[SCAN] LiNbO3-type lithium tantalate, O_i× defect, 40-atom cell: theoretical widest gap in the density of states around EF = 3.616 eV, theoretical energy separation between the highest filled and lowest empty states = 3.616 eV [experiment: undoped LiTaO3 (R3c): band gap 4.7 eV]
[HSE06 hybrid DFT] In3Ga2Al3N8 (space group Pm): theoretical widest gap in the density of states around EF = 2.321 eV, theoretical energy separation between the highest filled and lowest empty states = 2.321 eV
[HSE06 hybrid DFT] vacancy-ordered double perovskite Cs2SnBr6 (space group Fm-3m), Se substituting for Br, 16.7% Se: theoretical widest gap in the density of states around EF = 1.923 eV, theoretical energy separation between the highest filled and lowest empty states = 0.000 eV, net spin magnetization integrated over the cell = 1 Bohr magnetons, largest local magnetic moment (spin contribution) = 0.541 Bohr magnetons
[DFT (PBEsol)] chalcopyrite ZnSiAs2 (space group I-42d), neutral Zn-on-Si antisite, under -1% of biaxial strain in the (001) plane (on the ordered crystal's own axes), 32-atom cell: theoretical widest gap in the density of states around EF = 0.934 eV, theoretical energy separation between the highest filled and lowest empty states = 0.000 eV [experiment: undoped ZnSiAs2 (I-42d): band gap 1.74 eV (experimental pseudodirect gap quoted from Landolt-Börnstein)]
[HSEsol] Si6CGe5 (space group Pmm2), In_Si defect (site 2 of 4), 1 in 12: theoretical widest gap in the density of states around EF = 0.647 eV, theoretical energy separation between the highest filled and lowest empty states = 0.000 eV
[DFT (PBEsol)] Cu2CdSiSe4 (space group I-4), Se_i× defect, 32-atom cell: theoretical widest gap in the density of states around EF = 0.333 eV, theoretical energy separation between the highest filled and lowest empty states = 0.333 eV
[LAK] In3GaN4 (space group P3m1), V_In× defect (site 1 of 3), 32-atom cell: theoretical widest gap in the density of states around EF = 0.486 eV, theoretical energy separation between the highest filled and lowest empty states = 0.486 eV
[B3LYP] Fe4Si3Ge (space group R3): theoretical widest gap in the density of states around EF = 1.706 eV, theoretical energy separation between the highest filled and lowest empty states = 1.706 eV
[HSE06@PBE] Si4N4SeO (space group Cm): theoretical widest gap in the density of states around EF = 5.389 eV, theoretical energy separation between the highest filled and lowest empty states = 5.389 eV
[PBE0] ZnGeN2 (space group R3m): theoretical widest gap in the density of states around EF = 1.002 eV, theoretical energy separation between the highest filled and lowest empty states = 1.002 eV [experiment: ZnGeN2 (orthorhombic, Pna21): band gap 3.3 eV]
[HSE06@PBE] tantalum pentoxide (space group Cmmm), N_O defect (site 1 of 3), 1 in 20 (remark: doubtful): theoretical widest gap in the density of states around EF = 2.101 eV [experiment: undoped Ta2O5 (phase not stated): band gap 3.9 eV]
[DFT (PBE)] Mg2TiGeO6 (space group R3), Hf_Ti defect, 1 in 4: theoretical widest gap in the density of states around EF = 3.419 eV, theoretical energy separation between the highest filled and lowest empty states = 3.419 eV